{"compound": "cubic VSi28C3", "space_group": "I-43m, No. 217", "method": "B3LYP", "calculated bandgap [eV]": 0.0}
{"compound": "monoclinic AgZnInTe3 (silver zinc indium telluride)", "space_group": "Cm, No. 8", "method": "HSEsol", "calculated bandgap [eV]": 1.0}
{"compound": "monoclinic Pb6Ta8O25 (lead tantalum oxide)", "space_group": "C2, No. 5", "method": "hybrid DFT (HSE06)", "calculated bandgap [eV]": 0.9}
{"compound": "orthorhombic AgInTeS", "space_group": "I2_12_12_1, No. 24", "method": "hybrid DFT (HSE06)", "calculated bandgap [eV]": 1.2}
{"compound": "BaSrZnWO6", "space_group": "F-43m", "method": "hybrid DFT (HSE06)", "calculated bandgap [eV]": 4.5, "lab value": "BaSrZnWO6 (Fm-3m): band gap 3.5 eV (powder, 295 K, diffuse reflectance)"}
{"compound": "Zn3InAlO6", "space_group": "R3m", "method": "hybrid DFT (HSE06)", "calculated bandgap [eV]": 3.1}
{"compound": "tetragonal Cd2SnSiP4", "space_group": "I-4, No. 82", "method": "hybrid DFT (HSE06)", "calculated bandgap [eV]": 2.0}
{"compound": "MgCdGe2P4", "space_group": "I-4", "method": "DFT (r2SCAN)", "calculated bandgap [eV]": 1.8}
{"compound": "β-As2Te3", "space_group": "R-3m", "method": "hybrid DFT (HSE06)", "calculated bandgap [eV]": 0.6, "lab value": "As2Te3 (amorphous): optical gap 0.83 eV (300 K, liquid quenched)"}
{"compound": "orthorhombic BiMg2VO6 (bismuth magnesium vanadium oxide)", "space_group": "Cmcm, No. 63", "method": "hybrid DFT (HSE06)", "calculated bandgap [eV]": 4.7}
{"compound": "tetragonal RaSe2S", "space_group": "P-42_1m, No. 113", "method": "hybrid DFT (HSE06)", "calculated bandgap [eV]": 2.0}
{"compound": "monoclinic C6O10N10F2", "space_group": "P2_1/c, No. 14", "method": "GW (G0W0 from r²SCAN)", "calculated bandgap [eV]": 5.5}
{"compound": "tetragonal BaO2", "space_group": "I4/mmm", "method": "hybrid DFT (HSE06)", "calculated bandgap [eV]": 3.9}
{"compound": "ScAlCO", "space_group": "R-3m", "method": "hybrid DFT (HSE06)", "calculated bandgap [eV]": 1.2}
{"compound": "cubic Cs15RbTa8I48 (cesium rubidium tantalum iodide)", "space_group": "F-43m, No. 216", "method": "hybrid DFT (HSE06)", "calculated bandgap [eV]": 1.0}
{"compound": "triclinic Ba24Zr5VO36 (barium zirconium vanadium oxide)", "space_group": "P-1, No. 2", "method": "hybrid DFT (HSE06)", "calculated bandgap [eV]": 3.0}
{"compound": "rhombohedral HgGa4Sb4Te", "space_group": "R3m, No. 160", "method": "hybrid DFT (HSE06)", "calculated bandgap [eV]": 0.6}
{"compound": "tetragonal ZnBeGe2N4", "space_group": "I-4, No. 82", "method": "DD-RSH-CAM with spin-orbit coupling", "calculated bandgap [eV]": 4.4}
{"compound": "NaCaLuF6", "space_group": "Imm2", "method": "hybrid DFT (HSE06)", "calculated bandgap [eV]": 9.0}
{"compound": "chalcopyrite CdSnP2", "space_group": "I-42d", "method": "DD-RSH-CAM with spin-orbit coupling", "calculated bandgap [eV]": 1.2, "lab value": "band gap 1.17 eV (chalcopyrite, 298 K, direct)"}
{"compound": "Mg2Cd2Te3Se", "space_group": "C2", "method": "an optimally tuned hybrid with spin-orbit coupling", "calculated bandgap [eV]": 2.8}
{"compound": "zircon-type yttrium chromate(V)", "method": "DFT (r2SCAN)", "calculated bandgap [eV]": 0.0}
{"compound": "triclinic BGGS (BaGa2GeS6)", "space_group": "P1, No. 1", "method": "DD-RSH-CAM with spin-orbit coupling", "calculated bandgap [eV]": 4.5, "lab value": "BaGa2GeS6 (trigonal, R3): band gap 3.26 eV"}
{"compound": "Cu2BeSiS4", "space_group": "I-4", "method": "hybrid DFT (HSE06)", "calculated bandgap [eV]": 3.0}